Computed values

formula  space group  case  expt.  method  remark  result
LaYH<sub>6</sub>O<sub>6</sub>  P-6  -  -  GGA-PBEsol  -  volume 9.1 A^3/atom
KNbO<sub>3</sub>  Amm2  -  formation enthalpy = -1336 kJ/mol (orthorhombic perovskite, powder, 298 K, oxide melt solution calorimetry with thermochemical cycle)  MACE-MPA-0+D3(BJ) (machine-learned potential)  -  E<sub>form</sub> -2.66 eV per atom
TaNbO<sub>5</sub>  P2<sub>1</sub>/m  +3.38% shear, axes [100] and [010]  -  GGA-PBEsol  -  reciprocal of the direction-averaged inverse hole effective mass 2.279 mₑ; strain energy per atom 2.840 meV per atom; shear stress 1.946 GPa
SnSi<sub>7</sub>  P-4m2  constrained to the GeSi<sub>7</sub> lattice  -  DFT-LDA  doubtful: the gap is so narrow that the bands may be crossed or inverted  calculated energy gap 0.03 eV
Al<sub>3</sub>PAs<sub>2</sub>  Imm2  external pressure of 1.5 GPa  -  GGA-PBEsol  without LO-TO splitting  maximum zone-center phonon frequency (no LO-TO splitting) 428 cm⁻¹
CSi<sub>3</sub>  P3m1  -  -  MACE-MPA-0 (machine-learned potential)  -  Hill shear modulus 40.08 GPa; Hill Young's modulus E<sub>H</sub> 103.5 GPa; elastic modulus C<sub>11</sub> 100.8 GPa; elastic modulus C<sub>12</sub> 40.36 GPa; elastic modulus C<sub>13</sub> 82.97 GPa; elastic modulus C<sub>33</sub> 247.1 GPa
chalcopyrite CuGaSe2  I-42d  at 1 GPa  CuGaSe2 (chalcopyrite, I-42d) at ambient pressure: highest zone-centre phonon = 273 cm⁻¹ (single crystal, E mode, Raman)  GGA-PBE  without LO-TO splitting  maximum zone-center phonon frequency (no LO-TO splitting) 236 cm⁻¹
HfTiMo<sub>2</sub>  P2/m  external pressure of 3 GPa  -  BLYP  -  density of electronic states g(E) within roughly 0.2 eV on either side of the Fermi level 1.101 states/eV per atom